DFT results

Ca₂ZnAl₆ (C2/m) | DFT-LDA | calculated energy band gap: 0.00 eV
K₂LaBiTe₄ (P2/m) | HSE06 hybrid DFT | calculated energy band gap: 2.09 eV
Na₂GeBr₂Cl₂ (Cmmm), +1% axial strain in the [010] direction | HSE06 hybrid DFT | calculated energy band gap: 3.68 eV
Sc₂HfInC (P4/mmm), +0.5% axial strain in the [110] direction | HSE06 hybrid DFT | calculated energy band gap: 0.00 eV
Nb₂TiMo (Cmm2) | HSE06 hybrid DFT | calculated energy band gap: 0.00 eV
Sr₃SeTe₂ (P-3m1) | DFT (PBEsol) | calculated energy band gap: 1.55 eV
MgCN₂ (P6₃/mmc), +6.75% shear deformation between [1-100] and [0001] | QSGW | calculated energy band gap: 7.13 eV
GeSi2 (I41/amd), +0.8% biaxial strain in the (001) plane | DFT (PBEsol) | calculated energy band gap: 0.27 eV
SiO₂ (Ibam), -3.6% strain along [100], no Poisson relaxation | vdW-DF-cx | calculated energy band gap: 5.92 eV [experiment: SiO2 (P3221): optical gap = 8.5 eV (the onset of absorption, not the exciton's peak, at 80 K, by optical absorption, on a single crystal)]
La₄Hg₃Ga (R-3m) | DFT (PBEsol) | calculated energy band gap: 0.00 eV
BSi₂As (I-42d), at p = 1.5 GPa | r²SCAN0 | calculated energy band gap: 1.37 eV
ordered In₁.₅Ga₀.₅O₃ (R3) | DFT-LDA | calculated energy band gap: 1.37 eV
ordered InP₀.₇₅As₀.₂₅ (P3m1), +1.6% axial strain in the [0001] direction | r2SCAN meta-GGA | calculated energy band gap: 0.60 eV
A15 V3Ir (Pm-3n), +3.6% biaxial strain in the (111) plane | HSE06 hybrid DFT | calculated energy band gap: 0.00 eV [experiment: unstrained V3Ir (A15, Pm-3n): band gap = 0 eV (a metal, no gap)]
cinnabar-type HgSe | HSEsol | calculated energy band gap: 1.36 eV [experiment: HgSe (F-43m): band gap = 0.0 eV (zero-gap material)]
RbMoTeO6 (P312), +1% uniaxial strain along [0001], other dimensions held | r2SCAN meta-GGA | calculated energy band gap: 0.00 eV
RbNaLi2Te2 (P4mm) | HSE06 hybrid DFT | calculated energy band gap: 2.67 eV
Al2In2PAs3 (C2/m), +1.2% biaxial strain in the (001) plane | HSE06 hybrid DFT | calculated energy band gap: 0.00 eV
Bi2STeCl2 (P3m1) | optB88-vdW | calculated energy band gap: 0.97 eV
ZrPdSi (P-6m2) | r2SCAN meta-GGA | calculated energy band gap: 0.00 eV
GaB₂N₂P (P3m1), constrained to the AlB₂N₂P lattice | r²SCAN+D3(BJ) | calculated energy band gap: 0.00 eV
Mg2V2O7 (P-1) | DD-r²SCANH | calculated energy band gap: 5.49 eV
HfMoZrCN₂ (Cmcm), at p = 8 GPa | TM | calculated energy band gap: 0.00 eV
D019 MoCo₃ | r²SCAN+rVV10 | calculated energy band gap: 0.00 eV